Calculated properties

Task: estimate the HSE06 result for Cd$_2$HgS$_2$Se [#44].
Answer: computed smallest valence-to-conduction band gap at the same k-point 1.207 eV

In experiments on unstrained ZnS (F-43m), the refractive index is 2.34 (at 671 nm). In experiments on unstrained ZnS (phase not stated), the electronic permittivity is 5.1 (from n squared). In experiments on unstrained ZnS (wurtzite, P63mc), the size of the birefringence is 0.004 (single crystal, at 1400 nm).
Q: What does r²SCAN give for 10H-zinc monosulfide [#186] (under biaxial strain of -1.6% in the (0001) plane)?
A: The lowest optical-branch frequency at the BZ center (negative for an imaginary mode) is 27.49 cm^-1, the average high-frequency dielectric constant is 5.435, the n$_{avg}$ (long-wavelength limit, mean over directions) is 2.331 and the birefringence (n$_e$ − n$_o$) is 0.033.

Task: estimate the PBEsol result for BeCdGe$_2$P$_4$ [#82].
Answer: cell volume per atom 19.6 A^3/atom

Q: What does SevenNet-l3i5 (machine-learned potential) give for BaPdPbSi2 [I4mm]?
A: The lowest optical-branch frequency at the BZ center (negative for an imaginary mode) is 46.00 cm^-1.

Q: What does AM05 give for SrMg$_5$ [#191]?
A: The DOS within ~0.2 eV of E$_F$ is 0.500 states/eV per atom.

Task: estimate the HSE06 result for Ni2Al [Cmc21] (remark: without LO-TO splitting).
Answer: highest phonon wavenumber at q = 0 (without LO–TO splitting) 353 cm^-1

Q: What does HSE06 give for TaNb$_5$N$_3$ [#8]?
A: The cell volume per atom is 13.2 A^3/atom.

Q: What does HSE06 give for NaGeAs [#186] (using the NaGeP cell parameters)?
A: The computed smallest valence-to-conduction band gap at the same k-point is 2.008 eV.

Task: estimate the MACE-MPA-0 (machine-learned potential) result for SrCaY2Au4Zn4 [C2/m].
Answer: cell volume per atom 22.9 A^3/atom

Task: estimate the MACE-MPA-0+D3(BJ) (machine-learned potential) result for CaMgVI$_6$ [#149] (+2% biaxial strain in (0001), no Poisson relaxation).
Answer: lowest optical-branch frequency at the BZ center (negative for an imaginary mode) 43.09 cm^-1

Task: estimate the BEEF-vdW result for CuNiSn$_4$ [#123].
Answer: cell volume per atom 22.4 A^3/atom

Q: What does MACE-MPA-0 (machine-learned potential) give for CaY2Ag2Au [I4mm]?
A: The formation energy from the elements is -0.52 eV/atom.

Q: What does MACE-MPA-0 (machine-learned potential) give for RuCoPbO$_6$ [#149] (at p = 6 GPa)?
A: The lowest optical-branch frequency at the BZ center (negative for an imaginary mode) is 66.39 cm^-1.

Q: What does PBE0-1/3 give for ordered AlP$_{0.5}$As$_{0.5}$ [#115] (at p = 4 GPa)?
A: The computed smallest valence-to-conduction band gap at the same k-point is 3.243 eV.

Q: What does PBEsol give for Mg$_5$ZnTe$_6$ [#162] (+1% axial strain in the [0001] direction)?
A: The cell volume per atom is 25.4 A^3/atom.

Task: estimate the OFR2 result for BaPt$_2$As [#122] (-3% axial strain in the [110] direction).
Answer: computed energy gap 0.00 eV

As measured, unstrained LaInO3 (Pnma) has a volume of 13.97 Å³/atom (295 K, diffraction).
Task: estimate the HSE06 result for orthorhombic lanthanum indium oxide (-0.75% axial strain in the [100] direction).
Answer: cell volume per atom 14.0 A^3/atom

Task: estimate the PET-MAD-S 1.6 (machine-learned potential) result for Hg2Mg2Se3Te [P-4m2] (+1.6% biaxial strain in the (100) plane, other dimensions held) (remark: without LO-TO splitting).
Answer: highest phonon wavenumber at q = 0 (without LO–TO splitting) 290 cm^-1

As measured, InNbO4 (P2/c) has a volume of 11.96 Å³/atom (diffraction).
Q: What does r²SCAN give for InNbO4 [I-4m2]?
A: The cell volume per atom is 14.0 A^3/atom.

Q: What does HSE06 give for indium orthotantalate [#65] (under biaxial strain of +1.5% in the (001) plane)?
A: The computed energy gap is 4.03 eV.

Q: What does r²SCAN give for Bi2AsSe [C2/m]?
A: The DOS within ~0.4 eV of E$_F$ is 0.478 states/eV per atom.

Q: What does PET-OMat-S (machine-learned potential) give for EuAgSeF [P4/nmm] (remark: without LO-TO splitting)?
A: The highest phonon wavenumber at q = 0 (without LO–TO splitting) is 258 cm^-1.

Experiment gives KN3 (I4/mcm) a formation enthalpy of -0.33 kcal/mol.
Task: estimate the LDA result for tetragonal KN3 [I4/mcm] (remark: doubtful: it includes the strain energy of another functional's geometry).
Answer: formation energy from the elements -0.41 eV/atom

Task: estimate the PET-OMAD-S+D3(BJ) (machine-learned potential) result for Rb$_2$TeS$_2$ [#36].
Answer: formation energy from the elements -0.96 eV/atom

Task: estimate the r2SCAN-L result for MgLuNO [#51].
Answer: computed smallest valence-to-conduction band gap at the same k-point 1.542 eV

Q: What does PET-OMat-S (machine-learned potential) give for Al$_4$BAs$_3$Sb$_2$ [#8] (using the Ga$_4$BAs$_3$Sb$_2$ cell parameters)?
A: The lowest optical-branch frequency at the BZ center (negative for an imaginary mode) is 68.77 cm^-1.

Q: What does PBEsol give for Ca$_3$SrTaNbO$_9$ [#156]?
A: The average high-frequency dielectric constant is 3.919, the n$_{avg}$ (long-wavelength limit, mean over directions) is 1.980 and the birefringence (n$_e$ − n$_o$) is -0.172.

Q: What does HISS give for Sc2NbVO7 [Cm] (remark: doubtful)?
A: The harmonic mean of the directional hole effective masses is 3.011 m₀.

Task: estimate the PET-OMAD-S (machine-learned potential) result for NbNi$_3$ [#69].
Answer: Hill shear modulus 98.63 GPa, VRH-averaged elastic modulus E 256.1 GPa, elastic stiffness c11 305.6 GPa, elastic stiffness c12 176.5 GPa, elastic stiffness c13 155.7 GPa and elastic stiffness c33 315.9 GPa

Q: What does r²SCAN give for MgZrZn [#129]?
A: The ab-plane electron-phonon resistivity at 300 K is 23.61 micro-ohm cm, the phonon contribution to the c-axis resistivity at 300 K is 70.96 micro-ohm cm, the λ is 0.540 and the electron mean free path (EMFP) at 300 K is 6.714 nm.

Task: estimate the PBEsol result for ZrAuZn [#107].
Answer: elastic stiffness c13 125.6 GPa, elastic stiffness c33 159.8 GPa, elastic stiffness c44 76.98 GPa, direction-averaged Drude plasma frequency 5.357 eV, ω$_p$ (basal plane) 5.556 eV and ω$_p$ ∥ c 4.938 eV

Q: What does r2SCAN+SOC give for MgTiAuCu [F-43m]?
A: The formation energy from the elements is -0.33 eV/atom.